Calculations on ScPtCu$_2$ [I4/mmm, no. 139] with DFT (r2SCAN) yield a shear modulus of 52 GPa and a Young's modulus of 139 GPa.

With r2SCAN+rVV10, we obtain for orthorhombic CaNbO$_3$ a shear modulus of 83 GPa and a Young's modulus of 217 GPa.

With DFT (PBEsol), we obtain for HfTi$_3$C$_4$ [Pm$\bar{3}$m, no. 221] a shear modulus of 187 GPa and a Young's modulus of 452 GPa.

With DFT (r2SCAN), we obtain for BaRh$_3$Si$_2$ [Imma, no. 74] a shear modulus of 76 GPa and a Young's modulus of 195 GPa.

Calculations on MgNb$_3$Ru$_4$ [I4/mmm, no. 139] with DFT (r2SCAN) yield a shear modulus of 100 GPa and a Young's modulus of 261 GPa.

Calculations on Ta$_3$W$_{13}$ [Pm$\bar{3}$m, no. 221] with DFT (r2SCAN) yield a shear modulus of 140 GPa and a Young's modulus of 363 GPa.

Calculations on SrZnB2O5 [C2] with r2SCAN+rVV10 yield a shear modulus of 32 GPa and a Young's modulus of 83 GPa.

Calculations on CdGa$_2$SnAs$_4$ [I$\bar{4}$2m, no. 121] with DFT (r2SCAN) yield a shear modulus of 34 GPa and a Young's modulus of 87 GPa.

Calculations on φ-Mn$_3$Al$_{10}$ with DFT (r2SCAN) yield a shear modulus of 70 GPa and a Young's modulus of 171 GPa.

Calculations on TiNbFe$_4$ [P$\bar{3}$m1, no. 164] with DFT (PBEsol) yield a shear modulus of 103 GPa and a Young's modulus of 267 GPa.

Calculations on Fe$_3$Pt$_7$ [P4/mmm, no. 123] with DFT (r2SCAN) yield a shear modulus of 93 GPa and a Young's modulus of 247 GPa.

With DFT (r2SCAN), we obtain for UPt2Zn4 [P42/mnm] a shear modulus of 29 GPa and a Young's modulus of 81 GPa.

With DFT (r2SCAN), we obtain for ScFePd$_6$ [Fm$\bar{3}$m, no. 225] a shear modulus of 64 GPa and a Young's modulus of 171 GPa.

With DFT (r2SCAN), we obtain for CuMn$_2$O$_4$ [Imma, no. 74] a shear modulus of 60 GPa and a Young's modulus of 160 GPa.

Calculations on Bi$_2$S$_6$O$_{21}$ [P$\bar{1}$, no. 2] with DFT (r2SCAN) yield a shear modulus of 18 GPa and a Young's modulus of 45 GPa.

Calculations on Ta$_5$NbC$_6$ [C2/m, no. 12] with DFT (r2SCAN) yield a shear modulus of 229 GPa and a Young's modulus of 560 GPa.

With DFT (r2SCAN), we obtain for epsilon-Fe2N-type W$_2$C a shear modulus of 176 GPa and a Young's modulus of 454 GPa. Experimentally, it has a Young's modulus of 444 GPa (polycrystal, extrapolated to zero porosity from the density dependence).

Calculations on MgZrBi [P4/nmm, no. 129] with DFT (PBEsol) yield a shear modulus of 34 GPa and a Young's modulus of 87 GPa.

Calculations on PbSnO$_3$ [I4/m, no. 87] with DFT (r2SCAN) yield a shear modulus of 21 GPa and a Young's modulus of 54 GPa.

Calculations on La$_{17}$FeSn$_6$O$_{36}$ [P1, no. 1] with DFT (r2SCAN) yield a shear modulus of 33 GPa and a Young's modulus of 88 GPa.

Calculations on Y$_3$AlN [Pm$\bar{3}$m, no. 221] with r2SCAN+rVV10 yield a shear modulus of 73 GPa and a Young's modulus of 175 GPa.

With DFT (r2SCAN), we obtain for ZrNb$_3$Al$_2$C$_2$ [Cm, no. 8] a shear modulus of 109 GPa and a Young's modulus of 270 GPa.

Calculations on Sc$_4$Ge$_2$C [I4/mmm, no. 139] with DFT (PBEsol) yield a shear modulus of 64 GPa and a Young's modulus of 157 GPa.

With DFT (r2SCAN), we obtain for Sr$_6$Si$_2$O [P2$_1$/c, no. 14] a shear modulus of 20 GPa and a Young's modulus of 49 GPa.